T2-MgAl2C2 [P-3m1, #164], under uniaxial strain of +1% in the [11-20] direction
functional: GGA-PBEsol
V/N: 11.4 A^3/atom
experiment: unstrained MgAl2C2 (P-3m1): volume = 11.49 Å³/atom (298 K, diffraction)

beta-Sn
functional: GFN1-xTB (tight binding)
V/N: 22.2 A^3/atom
experiment: volume = 27.06 Å³/atom (298 K, diffraction)

magnesite (MgCO3)
functional: GGA-PBEsol
computed energy gap: 4.96 eV

TiTaWAl5 [P4/mmm]
functional: r²SCAN
DOS within ~0.2 eV of EF: 0.457 states/eV per atom

hcp Cd, [0001]–[11-20] shear strain: +4.5%
functional: GGA-PBEsol
electron-phonon resistivity at 300 K: 8.3 micro-ohm cm
experiment: unstrained Cd (hcp, P63/mmc): resistivity = 6.8 μΩ cm

RuPtAgGa [F-43m, #216]
functional: PET-OMAD-S (machine-learned potential)
lowest zone-center optical phonon frequency (negative if imaginary): 133.3 1/cm

KO3Br [R3m, #160], (0001) biaxial strain, ε = +1.2%
functional: GGA-PBEsol
V/N: 16.8 A^3/atom
experiment: unstrained KO3Br (R3m): volume = 16.95 Å³/atom (diffraction)

c-BN, (110) biaxial strain, ε = -1%
functional: HSE06@PBE
computed lowest direct bandgap: 10.51 eV
experiment: BN (hexagonal layered, P63/mmc): smallest direct gap = 6.36 eV (film, 300 K, photocurrent excitation spectroscopy)

ZnTe [R3m, #160]
functional: PET-OMat-S (machine-learned potential)
V/N: 29.5 A^3/atom
experiment: ZnTe (F-43m): volume = 28.08 Å³/atom (diffraction)

Zn2STe [P-4m2]
functional: PET-OMAD-S+D3(BJ) (machine-learned potential)
V/N: 22.6 A^3/atom

calcite CaCO3 [R-3c, #167], (0001) biaxial strain, ε = +0.8%
functional: GGA-PBEsol
lowest zone-center optical phonon frequency (negative if imaginary): 99.07 1/cm
mean κ_lat (T = 300 K): 3.190 W/mK
lattice thermal conductivity κL along c at 300 K: 3.172 W/mK
isotopically pure lattice thermal conductivity κ_pure at 300 K, averaged over x, y and z: 3.200 W/mK
experiment: unstrained CaCO3 (calcite, R-3c): thermal conductivity = 3.6 W/(m K), thermal conductivity = 0.0551 W/(cm K) (single crystal, along c, 273.2 K)

alpha-GeTe
functional: GGA-PBEsol
V/N: 26.2 A^3/atom
experiment: GeTe (Fm-3m): volume = 27.16 Å³/atom (diffraction)